Calculated properties

Compound; Symmetry; System; Functional; Remark; Result; observed
Th2As2Se; P-3m1; -; SevenNet-0 (machine-learned potential); -; "G_VRH 14.70 GPa; VRH-averaged elastic modulus E 41.72 GPa; c11 98.93 GPa; c12 83.54 GPa; c13 61.71 GPa; c33 167.4 GPa"; -
Au3In; I4/mmm; -; PBEsol; -; mean atomic volume 17.9 Å³/atom; Au3In (Pmmn): volume = 17.98 Å³/atom (diffraction)
Mn3HgTe4; P1; under uniaxial strain of -1.5% in the [010] direction; PBEsol; -; magnetization M 0.00 Bohr magnetons per atom; -
LaInAlGe2; P3m1; -; PBEsol; -; bulk modulus B_0 67 GPa; -
Sc2RuPt; P4/mmm; -; r2SCAN; -; mean atomic volume 17.0 Å³/atom; -
SrCa3Ag6Ge2; R3m; -; PET-MAD-S 1.6 (machine-learned potential); -; mean atomic volume 22.0 Å³/atom; -
NbV2CN2; Amm2; -; r2SCAN; -; "mass per unit volume 6.816 g/cc; average distance from each atom to its closest neighbor 2.117 Å; lattice parameter a 2.729 Å; b 2.849 Å; lattice parameter c 14.71 Å; average V-site bond length (6 nearest neighbors) 2.117 Å"; -
orthorhombic tridymite (silica); C222_1; under uniaxial strain of -1% in the [001] direction; PBEsol0; -; computed E_g^dir 8.191 eV; unstrained SiO2 (P42/mnm): optical gap = 8.75 eV (single crystal, 290 K, optical absorption threshold)
Ag2CdHfSe2Te2; Fmm2; -; BEEF-vdW; -; enthalpy of formation -0.46 eV per atom; -
MoIrGeSi; Cmmm; -; SevenNet-l3i5 (machine-learned potential); -; min. optical phonon freq. at Γ (imag. as negative) 58.87 cm⁻¹; -
Te (tellurium); P4_1; -; HSE06+D3(BJ); -; computed E_g^dir 0.814 eV; Te (P3121): band gap = 0.33 eV
CaHgBr2; R-3m; -; WC; -; enthalpy of formation -1.49 eV per atom; -
TiS (titanium monosulfide); P6_3/mmc; -2.4% (10-10) biaxial strain; r2SCAN+rVV10; -; computed E_gap 0.00 eV; -
HgPb3Se3Te; R3m; at 4 gigapascals; PET-OMAD-S (machine-learned potential); -; min. optical phonon freq. at Γ (imag. as negative) 25.78 cm⁻¹; -
ReMoSSe3; P3m1; -; rVV10; -; "DOS near E_F (about ±0.2 eV) 0.586 states/eV per atom; G_VRH 27.84 GPa; VRH-averaged elastic modulus E 69.82 GPa; c11 120.8 GPa; c12 16.14 GPa; c13 27.52 GPa"; -
Ti5MoCo4; P4/mmm; +0.75% (110) biaxial strain; r2SCAN; -; min. optical phonon freq. at Γ (imag. as negative) 60.09 cm⁻¹; -
hexagonal gallium(III) sulfide; P6_1; -1% (0001) biaxial strain; HSE06; -; computed E_gap 2.95 eV; unstrained Ga2S3 (Cc): band gap = 2.8 eV
SbO2At; Cmcm; -; r2SCAN+D3(BJ); without LO-TO splitting; highest optical phonon frequency at Γ 717 cm⁻¹; -
Sc2ZrIn; Pmmm; -; WC; doubtful: it includes the strain energy of another functional's geometry; enthalpy of formation -0.24 eV per atom; -
BaCaHg2Al2; P-3m1; -; PBEsol; -; "DOS near E_F (about ±0.2 eV) 0.409 states/eV per atom; G_VRH 32.30 GPa; VRH-averaged elastic modulus E 78.93 GPa; c11 115.7 GPa; c12 28.30 GPa; c13 21.09 GPa"; -
LuSc3N4; P-43m; -; PBEsol; -; bulk modulus B_0 144 GPa; -
IrN2 (iridium pernitride); P2_1/c; +2.4% (010) biaxial strain; r2SCAN; -; "energy difference ΔE with respect to the unstrained lattice 28.41 meV/atom; direction-averaged in-plane stress σ_ip (positive for tension) 19.57 GPa"; -
Ru2Si; Fm-3m; at 8 gigapascals; r2SCAN; -; "DOS near E_F (about ±0.2 eV) 0.990 states/eV per atom; average Fermi velocity 5.350 10⁵ m/s"; -
MgPb2S3; Immm; -; HSE06; -; enthalpy of formation -0.82 eV per atom; -